Computed values

Ti3Ir2NiInAl2 (Amm2, #38) by HSE06 → theoretical band gap 0.00 eV
BaSrCdTeO6 (Cm, #8), same cell size and shape as BaSrZnTeO6 by PBEsol → theoretical band gap 2.10 eV
MgTe2 (Pnnm, #58) by HLE17 → theoretical band gap 1.14 eV
FeCu2Ga4 (I4/mmm, #139), same cell size and shape as FeCu2Al4 by PBEsol+SOC → theoretical band gap 0.00 eV
Zr2TiPtSi4 (Pm), on the lattice of Zr2TiNiSi4 by HSE06 → theoretical band gap 0.00 eV
ZrCoNiSi2 (I-4m2, #119) by HSE06 → theoretical band gap 0.00 eV
ZrAgGe2 (P4/nmm, #129) by BLYP → theoretical band gap 0.00 eV
CoTlSi (P21/m, #11) by PBEsol → theoretical band gap 0.00 eV
Ni3C (R-3c) by PBEsol+DMFT → theoretical band gap 0.00 eV
B5N4As (I-4) by RS-DDH → theoretical band gap 4.39 eV
W2RuPt (Cmmm, #65) by PBEsol → theoretical band gap 0.00 eV
CaMgPH (R-3m, #166), biaxially strained by +2% in the (11-20) plane by HSE03 → theoretical band gap 1.91 eV
Ca2ZnAl6 (C2/m) by HISS → theoretical band gap 0.00 eV
gamma-GaSe (R3m, #160), +1% [1-100] uniaxial strain by DD-r2SCANH → theoretical band gap 2.12 eV; vs lab value: unstrained GaSe (R3m): band gap = 2.0 eV
Sr2CdO3 (P-3m1) by HSE06 → theoretical band gap 3.57 eV
Zr3In (Pmmm, #47) by LDA → theoretical band gap 0.00 eV
La2CdSi (Fm-3m, #225) by PBEsol → theoretical band gap 0.00 eV
Lu2Al2GaN5 (R-3m), -2.4% uniaxial strain along [1-100] by PBE0 → theoretical band gap 2.80 eV
ordered Ba0.5Ca0.5ZnGe (Imm2, #44) by HISS → theoretical band gap 0.00 eV
AlBP2 (Pmn21) by HSE06 → theoretical band gap 1.18 eV
Cs2GeCl5Br (I4mm, #107), +1.6% axial strain along [110] at fixed cross-section by PBEsol → theoretical band gap 1.74 eV
wurtzite CdSe, -2.25% axial strain along [11-20] at fixed cross-section by DD-r2SCANH → theoretical band gap 1.68 eV; vs lab value: unstrained CdSe (P63mc): band gap = 1.7 eV (300 K)
Au3Ag (I4/mmm) by r2SCAN → theoretical band gap 0.00 eV
Ca2HFCl2 (P-4m2, #115) by HSE06 → theoretical band gap 5.62 eV
ordered GeS0.5Se1.25Te0.25 (P3m1, #156) by HISS+SOC → theoretical band gap 0.00 eV
La2CuGeAl6 (P4mm, #99) by HSE06 → theoretical band gap 0.00 eV
Tl3VO4 (Imm2, #44) by r2SCAN+SOC → theoretical band gap 2.67 eV
PbCdS2 (R-3m, #166) by HSE06 → theoretical band gap 1.53 eV
Ca2AlAsO6 (Fm-3m, #225), same cell size and shape as Sr2AlAsO6 by PBEsol (remark: doubtful: two programs disagree under PBEsol) → theoretical band gap 1.48 eV
BeHg2Zn2Te5 (R3m) by PBEsol (remark: doubtful: the gap is so narrow that the bands may be crossed or inverted) → theoretical band gap 0.13 eV
Ca3MgPAsI2 (Pm) by PBEsol → theoretical band gap 1.25 eV
TaNi6Ga (P4/mmm, #123) by HISS+SOC → theoretical band gap 0.00 eV